Crystal, Space group, Method, Bulk modulus B [GPa], experimental value
Ag2ZnSnTe4, I-4, r²SCAN, 43, -
NiAlO3, #2, r²SCAN, 232, -
Rb2Te3O7, #2, r²SCAN, 21, -
Li5Ba3Cd2, #127, r²SCAN, 15, -
PbZr2O6, #162, r²SCAN, 166, -
Sn4SbTe3, #166, r2SCAN+rVV10, 49, -
rock-salt HfN, #225, GGA-PBEsol, 286, "bulk modulus 306 GPa (rock salt, from single-crystal elastic constants)"
LaRh3P, #99, r²SCAN, 161, -
ZrMoMn, Cmcm, r²SCAN, 139, -
FeGeSi30, #1, r²SCAN, 96, -
ordered In0.75Al0.25N, #31, r²SCAN, 157, -
CaPtCd2, #62, r²SCAN, 74, -
BaNb7O9, P4/mmm, GGA-PBEsol, 218, -
Ba4In2Te2Se5, #127, r²SCAN, 31, -
YCo2Ga3, #63, r²SCAN, 111, -
Ti5Ru, #123, r²SCAN, 132, -
ordered HgTe0.2Se0.8, #82, r²SCAN, 47, -
SrZr3N4, #166, r²SCAN, 205, -
Cu2CdZn3Ga2S8, P1, r²SCAN, 78, -
LiMn2Ni9, P4/mmm, r²SCAN, 173, -
GdMnGe2O7, #67, r2SCAN+U, 150, -
zinc-blende GaSb, -, r²SCAN, 53, bulk modulus 57 GPa
Ti2Ga3, P4/m, r²SCAN, 119, -
SrRh4Si3, P21/m, r²SCAN, 153, -
PrPtSn, #189, r²SCAN, 107, -
Sc2SnSe, #166, r²SCAN, 70, -
Zn2Fe3GaO8, #166, r2SCAN+U, 187, -
NiTi2O5, #63, r²SCAN, 187, -
NbNi15Al4, #123, r²SCAN, 208, -
Os2Sn3, #60, r²SCAN, 162, -
ScAg5, #189, r²SCAN, 99, -
Pd3Ge, #140, r2SCAN+rVV10, 175, -